DFT results

r²SCAN run on Ba2O6SnZr [Fm-3m, cubic], at a pressure of 6 GPa (remark: without LO-TO splitting) finished: highest optical phonon frequency at Γ = 823 1/cm
r²SCAN run on AlBN2 [P3m1, trigonal] (remark: without LO-TO splitting) finished: highest optical phonon frequency at Γ = 1023 1/cm
rVV10 run on Hf2ZrSeTe5 [P3m1], at 8 GPa (remark: without LO-TO splitting) finished: highest optical phonon frequency at Γ = 245 1/cm
r²SCAN run on AlInP2 [I-42d, tetragonal], (001) in-plane biaxial strain of -3% (remark: without LO-TO splitting) finished: highest optical phonon frequency at Γ = 460 1/cm
r²SCAN run on Al4Ge3P4Si [Cm, monoclinic], (001) in-plane biaxial strain of -2% (remark: without LO-TO splitting) finished: highest optical phonon frequency at Γ = 461 1/cm
PBEsol run on Ga6AlSb7 [R3m] (remark: without LO-TO splitting) finished: highest optical phonon frequency at Γ = 321 1/cm
PBEsol run on MgS2 [Pa-3, cubic] (remark: without LO-TO splitting) finished: highest optical phonon frequency at Γ = 491 1/cm
rigid-ion Morse (force field) run on Sr6ZrO8 [Fm-3m] (remark: without LO-TO splitting) finished: highest optical phonon frequency at Γ = 682 1/cm
PBEsol run on FeGe2LaMn [I-4m2, tetragonal] (remark: without LO-TO splitting) finished: highest optical phonon frequency at Γ = 296 1/cm
PBEsol run on Be7HgS5Se3 [P3m1, trigonal] (remark: without LO-TO splitting) finished: highest optical phonon frequency at Γ = 637 1/cm
HSE06 run on Pb2Ru [I4/mcm, tetragonal], at a pressure of 3 GPa (remark: without LO-TO splitting) finished: highest optical phonon frequency at Γ = 200 1/cm
PET-MAD-S 1.6+D3(BJ) (machine-learned potential) run on RbSnAlF6 [P1] (remark: doubtful; without LO-TO splitting) finished: highest optical phonon frequency at Γ = 647 1/cm
HSE06 run on C15 Co2Ti [Fd-3m, cubic] (remark: without LO-TO splitting) finished: highest optical phonon frequency at Γ = 388 1/cm
Stillinger-Weber (force field) run on Hg2SeTe2Zn [Cm, monoclinic] (remark: without LO-TO splitting) finished: highest optical phonon frequency at Γ = 289 1/cm
SG4 run on B4N5Sc [I-4m2, tetragonal], in the AlB4N5 lattice (remark: without LO-TO splitting) finished: highest optical phonon frequency at Γ = 1183 1/cm
PET-OMat-S (machine-learned potential) run on Ni5Ta [P-62m, hexagonal], in the VNi5 lattice (remark: without LO-TO splitting) finished: highest optical phonon frequency at Γ = 325 1/cm
r²SCAN run on As2Mg [I4122, tetragonal], shear strain of +1.8% between the [110] and [001] directions (remark: without LO-TO splitting) finished: highest optical phonon frequency at Γ = 290 1/cm
PET-OMat-S (machine-learned potential) run on BiCoS [Pmn21, orthorhombic] (remark: without LO-TO splitting) finished: highest optical phonon frequency at Γ = 317 1/cm
bond-order (force field) run on hexagonal zinc telluride [P63mc, hexagonal], (11-20) in-plane biaxial strain of +1% (remark: without LO-TO splitting) finished: highest optical phonon frequency at Γ = 239 1/cm; vs lab value: unstrained ZnTe (zinc blende, F-43m): highest zone-centre phonon = 177 cm⁻¹ (single crystal, 300 K, off-resonance Raman)
PBEsol run on As2GaIn [Pmm2, orthorhombic] (remark: without LO-TO splitting) finished: highest optical phonon frequency at Γ = 196 1/cm
SevenNet-l3i5 (machine-learned potential) run on Al9CaY2 [R-3m, rhombohedral] (remark: without LO-TO splitting) finished: highest optical phonon frequency at Γ = 332 1/cm
PET-OMat-S (machine-learned potential) run on In4AlPAs4 [R3m], -3% uniaxial strain along [11-20], other dimensions held (remark: without LO-TO splitting) finished: highest optical phonon frequency at Γ = 349 1/cm
r²SCAN run on Rb2Cu2TeSe [Amm2] (remark: without LO-TO splitting) finished: highest optical phonon frequency at Γ = 315 1/cm
rVV10 run on BiIn2SbTe6 [Pm] (remark: without LO-TO splitting) finished: highest optical phonon frequency at Γ = 143 1/cm